- Au2MnZrSe4 (Fmm2): optPBE-vdW cell volume per atom 27.2 Å3/atom
- MoAl4 (I4/m): SevenNet-0 (machine-learned potential) (remark: doubtful: it relaxed to a cell whose proportions differ from the given one's by over 8%; without LO-TO splitting) highest-frequency Γ mode without LO–TO splitting 233 cm-1
- InGaS2 (I4/mcm): SCAN calculated Eg^dir 0.245 eV
- kesterite silver zinc tin sulfide, at 2 GPa: r2SCAN calculated Eg^dir 0.999 eV
- AuZn2Al (I-4m2), in the CuZn2Al lattice: PBEsol basal-plane resistivity scaling figure of merit (ρ0λ) 7.781 10⁻¹⁶ Ω m², ρλ along the c-axis 7.511 10⁻¹⁶ Ω m²
- ZrTa2W3 (P2/m): r²SCAN+SOC cell volume per atom 17.3 Å3/atom
- Au2GeSb (R3m): HSE06 calculated E_gap 0.00 eV
- Hg3Sn2Se2Te3 (R3m): r2SCAN (remark: without LO-TO splitting) highest-frequency Γ mode without LO–TO splitting 148 cm-1
- In2PbCl6 (R3): PET-MAD-S 1.6 (machine-learned potential) (remark: without LO-TO splitting) highest-frequency Γ mode without LO–TO splitting 281 cm-1
- TiNi2Ga (P4/mmm): vdW-DF-C09 enthalpy of formation -0.44 eV per atom [expt.: TiNi2Ga (Fm-3m): formation enthalpy -170 kJ/mol, or -0.441 eV per atom (give or take 0.023, by high-temperature direct reaction calorimetry)]
- Nb2Pd (C2/m): N12 D(E) averaged from about 0.4 eV below to about 0.4 eV above EF 0.796 states/eV per atom
- Ti2CN (P-3m1): LDA cell volume per atom 9.4 Å3/atom
- In3AlAs2Sb2 (P3m1), at 4 GPa: LDA cell volume per atom 27.4 Å3/atom
- A15 vanadium-gallium (Pm-3n), applied [110]–[001] shear of +5.4%: HSE06 (remark: doubtful: the cells may differ in a second way, such as a distortion that only some of them made, so their differences needn't come from the stated change) wavenumber of the lowest-lying optical phonon at the Brillouin zone centre (negative if imaginary) -29.93 cm-1
- MgHfP2 (R-3m): r2SCAN D(E) averaged from about 0.4 eV below to about 0.4 eV above EF 0.132 states/eV per atom, frequency of the highest optical mode at Γ in the computed cell 345.3 cm-1
- ordered GaSb0.375As0.625 (I-4m2): PET-MAD-S 1.6+D3(BJ) (machine-learned potential) mean κ_lat (T = 300 K) 22.90 W/mK, lattice contribution to the thermal conductivity normal to the c axis at 300 K 22.82 W/mK, lattice contribution to the c-axis thermal conductivity at 300 K 23.06 W/mK, mean phonon thermal conductivity κph at 300 K, excluding phonon-isotope scattering 23.30 W/mK
- WMnFeAl (F-43m), +2% biaxial strain in the (001) plane, other dimensions held: HSE06 (remark: doubtful) calculated Eg^dir 0.533 eV
- Ca2IrCdC (P4/mmm): HSE06 (remark: without LO-TO splitting) highest-frequency Γ mode without LO–TO splitting 727 cm-1
- Sc4S (R-3m): LDA D(E) averaged from about 0.2 eV below to about 0.2 eV above EF 1.312 states/eV per atom
- TlAlPAs (P-4m2): PBEsol isotropic shear modulus μ (Hill approximation) 31.17 GPa, VRH Young's modulus 80.36 GPa, elastic constant C11 114.5 GPa, elastic constant C12 29.80 GPa, elastic constant C13 49.09 GPa
- Pb4Ge3Sn (P3m1): HSE06 wavenumber of the lowest-lying optical phonon at the Brillouin zone centre (negative if imaginary) 16.86 cm-1
- Ag2CuVTe4 (P-42m): PBEsol (remark: doubtful) orientationally averaged electronic relative permittivity εr,∞ 10.40, long-wavelength refractive index n∞ averaged over polarisation directions 3.225
- TiWPtAl3 (Amm2), -3% axial strain along [010] at fixed cross-section: r2SCAN average nearest-neighbor distance 2.597 Å, shortest W–X distance (X in the first shell) 2.582 Å, maximum first-shell W–neighbour separation r_max 3.003 Å
- Pd2RhIn3 (P-3m1): PBEsol (remark: without LO-TO splitting) highest-frequency Γ mode without LO–TO splitting 167 cm-1
- Sr3SiO (Imma): revPBE0 calculated E_gap 1.31 eV [expt.: Sr3SiO (Pnma): band gap 0.84 eV (powder, diffuse reflectance)]
- ThOsH6 (R-3m): PBEsol0 calculated Eg^dir 4.398 eV, isotropic shear modulus μ (Hill approximation) 70.60 GPa, VRH Young's modulus 176.3 GPa, elastic constant C11 250.5 GPa, elastic constant C12 69.15 GPa, elastic constant C13 65.73 GPa
- MgZnO2 (P-3m1), +1% uniaxial strain along [0001]: rigid-ion Morse (force field) strain energy 0.818 meV atom⁻¹, uniaxial stress σ (positive in tension) 2.841 GPa
- La3ZnGa2 (P4/mmm): PBEsol cell volume per atom 25.4 Å3/atom
- Ca5Mg (P-6m2): PET-OMAD-S (machine-learned potential) enthalpy of formation 0.03 eV per atom
- half-Heusler MgPtSb, -0.5% isotropic strain within the (110) plane: HSE06 D(E) averaged from about 0.2 eV below to about 0.2 eV above EF 0.345 states/eV per atom, average Fermi velocity 9.566 10⁵ m/s, strain energy 0.504 meV atom⁻¹, ⟨σ∥⟩ (tension positive) -0.876 GPa
- Ti3Co2Cu3 (P-62m): PET-OMat-S (machine-learned potential) isotropic shear modulus μ (Hill approximation) 51.28 GPa, VRH Young's modulus 137.2 GPa, elastic constant C11 223.1 GPa, elastic constant C12 101.5 GPa, elastic constant C13 109.6 GPa, elastic constant C33 182.6 GPa
- hexagonal diamond silicon (P63/mmc): GFN1-xTB (tight binding) (remark: without LO-TO splitting) highest-frequency Γ mode without LO–TO splitting 439 cm-1 [expt.: highest zone-centre phonon 516 cm⁻¹ (4-layer polytype, powder, Raman at room temperature)]